Simulation summary

tetragonal PdIr2 in I4/mmm, -0.8% biaxial strain in the (001) plane by PET-OMat-S (machine-learned potential) -> volume 14.7 Å³/atom
tetragonal Bi8AlGa7 in P-4m2 by PET-OMat-S (machine-learned potential) (remark: without LO-TO splitting) -> highest zone-center phonon 279 cm-1
orthorhombic CaSeO4 in Cmcm by HSE06@PBE -> calculated smallest direct gap 6.380 eV
hexagonal Bi2ZnAlCu12 in P-6m2 by PET-MAD-S 1.6 (machine-learned potential) -> volume 14.0 Å³/atom
tetragonal Al2YLaO6 in I-42m by DFT-PBE -> calculated smallest direct gap 3.624 eV
monoclinic Ru3Mo3P2 in Pm by DFT-PBEsol -> lattice constant a 5.061 Å, lattice constant b 2.965 Å, lattice constant c 7.483 Å, density 9.656 g/cm³, mean distance to the nearest neighbour 2.423 Å, β of the conventional cell 90.55 °
orthorhombic VNb3O8 in Cmmm, -1% uniaxial strain along [010] by DFT-r2SCAN (remark: not the ground state) -> lattice constant a 6.699 Å, lattice constant b 6.700 Å, lattice constant c 6.097 Å, density 5.555 g/cm³, mean distance to the nearest neighbour 1.992 Å, shortest distance from O to its first shell of neighbours 1.963 Å
orthorhombic ReMo3S8 in Imm2, +2.4% uniaxial strain along [100], other dimensions held by PBE+D3(BJ) -> mean distance to the nearest neighbour 2.393 Å, shortest distance from Mo to its first shell of neighbours 2.398 Å, longest distance from Mo to its first shell of neighbours 2.430 Å
orthorhombic W2NbSi6 in Fmmm, +1% uniaxial strain along [001] by DFT-PBEsol -> longest distance from W to its first shell of neighbours 2.660 Å, mean transverse strain -0.122 %
Ba2CoMoO6 in Fm-3m by WC -> density of states within about 0.2 eV of the Fermi level 0.442 states/eV per atom, spin polarisation near the Fermi level -99.99 %, largest spin moment on one atom 2.572 μB [lab value: ordered moment = 2 μB (for Co, 4 K, neutron diffraction)]
LaAgO3 in Pm-3m, at 5 GPa by DFT-PBE -> volume 13.5 Å³/atom
rhombohedral VPbN2 in R-3m, at 4 GPa by DFT-PBEsol -> lattice constant a 2.970 Å, lattice constant c 19.15 Å, density 9.743 g/cm³, mean distance to the nearest neighbour 2.191 Å, shortest distance from N to its first shell of neighbours 2.004 Å, longest distance from N to its first shell of neighbours 2.004 Å
orthorhombic PtPdGe in Amm2 by DFT (LDA) -> density of states within about 0.2 eV of the Fermi level 0.243 states/eV per atom
ZnO, +2% uniaxial strain along [1-100] by DFT (LDA) -> calculated smallest direct gap 0.771 eV [lab value: unstrained ZnO (wurtzite, P63mc): band gap = 3.37 eV]
tetragonal TaBiBa2O6 in I4/m, +1.2% uniaxial strain along [001] by PET-OMAD-S (machine-learned potential) (remark: without LO-TO splitting) -> highest zone-center phonon 740 cm-1
trigonal Ta2Ni2Mg2O9 in P-3c1 by PBE+U -> volume 11.0 Å³/atom